Simulation summary

Task: estimate the r2SCAN meta-GGA result for TaPd<sub>6</sub>Sb [P4/mmm].
Answer: ρ<sub>calc</sub> 12.39 g/cc, mean NN distance 2.763 Å, a-axis lattice constant 5.681 Å, cell parameter along the c axis 3.907 Å and avg. NN distance at the Ta site (12 neighbors) 2.777 Å

Q: What does HSE06 hybrid DFT give for HgZn4S4Te [R3m]?
A: The calculated energy gap is 0.85 eV.

Q: What does PET-MAD-S 1.6 (machine-learned potential) give for Ga<sub>3</sub>Al<sub>2</sub>P<sub>2</sub>N<sub>3</sub> [R3m]?
A: The stiffness matrix element C44 is 64.92 GPa, the VRH Poisson's ratio is 0.265, the estimated Vickers hardness (empirical correlation) is 10.64 GPa, the longitudinal sound velocity v<sub>l</sub> (polycrystalline) is 7.198 km s⁻¹, the polycrystalline transverse sound velocity is 4.070 km s⁻¹ and the θ<sub>D</sub> from elastic constants is 554.8 K.

Task: estimate the HSE06 hybrid DFT result for GaTiO [P4/nmm] (remark: without LO-TO splitting).
Answer: highest phonon wavenumber at q = 0 (without LO–TO splitting) 834 cm⁻¹

Task: estimate the HSE06 hybrid DFT result for half-Heusler ScRhTe (biaxially strained by +1.5% in the (001) plane).
Answer: lowest zone-centre optic mode frequency (negative when imaginary) 165.9 cm⁻¹

Q: What does r2SCAN meta-GGA give for α-silver gallium oxide [R-3m] (-3% strain along the [0001] axis, no transverse cell relaxation)?
A: The energy difference ΔE with respect to the unstrained lattice is 16.38 meV atom⁻¹ and the uniaxial stress (tension positive) is -14.87 GPa.

Task: estimate the r2SCAN+rVV10 result for ilmenite NiTiO3 [R-3] (+1.5% uniaxial strain along [1-100]) (remark: not the ground state).
Answer: maximum site-projected spin moment 1.653 μ_B, energy difference ΔE with respect to the unstrained lattice 1.699 meV atom⁻¹ and uniaxial stress (tension positive) 3.657 GPa
When unstrained NiTiO3 (R-3) is measured, the ordered moment is 2.3 μB (for Ni, neutron diffraction).

Q: What does r2SCAN+D3(BJ) give for 3R-niobium disulfide (biaxially strained by +1% in the (0001) plane)?
A: The density of states within about 0.2 eV of the Fermi energy is 0.971 states/eV per atom, the mean Fermi velocity ⟨v<sub>F</sub>⟩ is 2.077 10⁵ m/s, the energy difference ΔE with respect to the unstrained lattice is 3.180 meV atom⁻¹ and the ⟨σ<sub>∥</sub>⟩ (tension positive) is 2.468 GPa.

Q: What does DFT (PBEsol) give for CdZn<sub>3</sub>Se<sub>2</sub>Te<sub>2</sub> [Cm] (biaxially strained by +1.2% in the (001) plane)?
A: The average volume per atom is 26.8 Å3/atom.

Task: estimate the HSE06 hybrid DFT result for BiSbS<sub>3</sub> [P2<sub>1</sub>/m].
Answer: ρ<sub>calc</sub> 5.317 g/cc, mean NN distance 2.559 Å, a-axis lattice constant 6.139 Å, unit cell dimension b 3.927 Å, cell parameter along the c axis 11.21 Å and lattice angle β of the conventional cell 99.36 °

Q: What does DFT-LDA give for BaPbWO<sub>6</sub> [P312] (2 GPa)?
A: The calculated minimum direct band gap is 1.554 eV.

Task: estimate the AM05 result for BaWO<sub>3</sub> [Pm-3m].
Answer: calculated energy gap 0.00 eV

Task: estimate the PET-OMAD-S (machine-learned potential) result for RuSn<sub>2</sub> [I4/mcm] (biaxially strained by +2% in the (110) plane).
Answer: average volume per atom 19.6 Å3/atom
When unstrained RuSn2 (I4/mcm) is measured, the volume is 19.37 Å³/atom (diffraction).

Q: What does DFT (PBEsol) give for B<sub>2</sub>PSb [R3m] (+1.5% strain applied along the [0001] axis) (remark: doubtful: the gap is so narrow that the bands may be crossed or inverted)?
A: The calculated energy gap is 0.12 eV.

Task: estimate the HSE06 hybrid DFT result for Rh<sub>5</sub>Cd [P4/mmm] (-1.2% strain applied along the [110] axis).
Answer: average volume per atom 14.3 Å3/atom

Q: What does DFT (PBEsol) give for Ti<sub>2</sub>TaAl<sub>3</sub> [Pmmm]?
A: The electron-phonon resistivity at 300 K is 22.8 μΩ cm.